We ran GGA-PBE on a (111) film of La3In (about 9 Å thick) and found that its computed band gap is 0.0 eV.

We ran GGA-PBEsol on a (11-20) slab of magnesium zinc oxide MgZnO2 (R3m) (6.5 Å film) and found that its computed band gap is 1.9 eV. As measured, MgZnO2 (alloy, P63mc) has a band gap of 4.5 eV (film).

When the (100) ZrGeTe surface (P4/nmm) (7.7 Å film) is calculated with r²SCAN, the computed band gap is 0.2 eV. As measured, bulk ZrGeTe (tetragonal ZrSiS-type (PbFCl-type), P4/nmm) has a band gap of 0 eV (metallic, no gap).

We ran HSE06@PBE on the (10-10) wurtzite zinc telluride surface (P63mc) (3.7 Å film) and found that its computed band gap is 3.1 eV. In experiments on ZnTe (P63mc), the band gap is 2.3 eV (nanostructure, micro-photoluminescence of single nanowires at room temperature).

We ran GGA-PBEsol on the (100) surface of Cd4HgTe5 (Imm2) (4.6 Å film) and found that its computed band gap is 1.8 eV. As measured, bulk Cd4HgTe5 (alloy, F-43m) has a band gap of 1.05 eV (300 K, optical transmission).

When the (001) surface of PdAu2 (I4/mmm) (11.8 Å film) is calculated with GGA-PBEsol, the computed band gap is 0.0 eV.

When Mn2IrPt (C2/m) is calculated with GGA-PBE (remark: not the ground state), the computed band gap is 0.0 eV.

When the sodium scandium niobium nitride Na4ScNbN4 (P2/m) is calculated with GGA-PBEsol, the computed band gap is 0.0 eV.

When the (010) monoclinic zirconia surface (P21/c) (10.5 Å film) is calculated with HSE06@PBE, the computed band gap is 3.5 eV. Measurements on bulk ZrO2 (P21/c) find a band gap of 5.5 eV.

We ran GGA-PBE on the (100) surface of Ru2NiAl3 (Cmmm) (4.1 Å film) and found that its computed band gap is 0.0 eV.

We ran GGA-PBE on the (001) α-tantalum surface (6.6 Å film) and found that its computed band gap is 0.0 eV. In experiments on bulk Ta (Im-3m), the band gap is 0 eV (a metal, no gap).

When In2HfSiO7 (Cm) is calculated with GGA-PBE, the computed band gap is 2.8 eV.

When a 2D form of CdI2-type magnesium iodide (2 layers) is calculated with HSE06@PBE, the computed band gap is 4.6 eV.

When spinel germanium nitride is calculated with HSE, the computed band gap is 3.4 eV.

We ran GGA-PBEsol on the (101) L10 PdPt surface (11.2 Å film) and found that its computed band gap is 0.0 eV.

When the (110) Nowotny–Juza LiMgAs surface (6.6 Å film) is calculated with HSE06@PBE, the computed band gap is 1.9 eV.

When the (100) surface of Hf3ZrTi2N6 (C2/m) (14.1 Å film) is calculated with GGA-PBEsol, the computed band gap is 0.0 eV.

When the silver niobium oxide Ag3NbO4 (C2/c) is calculated with HSE, the computed band gap is 2.0 eV.

When GeZrO4 (P4/nbm) is calculated with PBE0@PBE, the computed band gap is 6.3 eV.

When SnSiO4 (Cmmm) is calculated with LDA, the computed band gap is 2.4 eV.

When SrCaTiMnO6 (Pmmm) is calculated with GGA-PBEsol (remark: doubtful: the gap is so narrow that the bands may be crossed or inverted), the computed band gap is 0.1 eV.

When a sheet of SiH (P-3m1) (2 layers) is calculated with PBE0@PBE (remark: doubtful: differences from other cells or methods may come from unequal k-meshes, smearings or other settings), the computed band gap is 3.5 eV.

When a sheet of γ-InSe (R3m) (1 layer) is calculated with LDA, the computed band gap is 1.5 eV. Measurements on InSe (rhombohedral gamma, R3m) find a band gap of 1.34 eV (few layers, 12 nm, photoluminescence).

We ran GGA-PBE on the (110) NaCl-type sodium bromide surface (10.6 Å film) and found that its computed band gap is 3.6 eV. Measurements on bulk NaBr (Fm-3m) find a band gap of 7.1 eV.

We ran GGA-PBE on the (11-20) Cd5S4Se surface (R3m) (4.2 Å film) and found that its computed band gap is 2.1 eV.

We ran PBE+D3(BJ) on CaCdSn4Cu2O8 (I4mm) and found that its computed band gap is 0.0 eV.

We ran HSE06@PBE on a 2D form of barium tetrafluorostannate (BaSnF4) (P4/nmm) (1 layer) and found that its computed band gap is 5.2 eV.

When the (001) GeSiO4 surface (P21) (7.0 Å film) is calculated with GGA-PBEsol, the computed band gap is 2.9 eV.

When Be4SeS3 (P-43m) is calculated with HSE06@PBE, the computed band gap is 3.6 eV.

We ran PBE+D3 on zinc-blende gallium phosphide (F-43m) and found that its computed band gap is 1.6 eV. Experiment gives it a band gap of 2.34 eV (zinc blende, 10 K).

We ran GGA-PBE on a (010) slab of ruthenium aluminum nitride RuAl2N3 (Pmmn) (8.3 Å film) and found that its computed band gap is 0.0 eV.

We ran optB88-vdW on a film with its surfaces parallel to the (001) planes of aluminum arsenide (AlAs) (about 8 Å thick, with Sb for the outermost Al) and found that its computed band gap is 0.0 eV.